Calculated properties

crystal; space group; method; result; observed
Li2ZnSnS4; Pc; HSE06@PBE; computed energy band gap 3.33 eV; band gap 2.87 eV (powder, diffuse reflectance)
Na2YBiO4; P2/m, no. 10; PBEsol; volume per atom 14.3 Å³/atom; -
SrInVF6; P312; PBEsol; largest on-site spin moment 1.849 μ_B; -
Pb3Cl2Br4; P-3m1; LDA; "strong-absorption onset (α = 10 μm⁻¹) 3.353 eV; reflectance R at λ = 589 nm 19.63 %; index of refraction at 589 nm 2.591; 589 nm extinction coefficient 0.000; index of refraction at 193 nm 0.769; 193 nm extinction coefficient 1.868"; -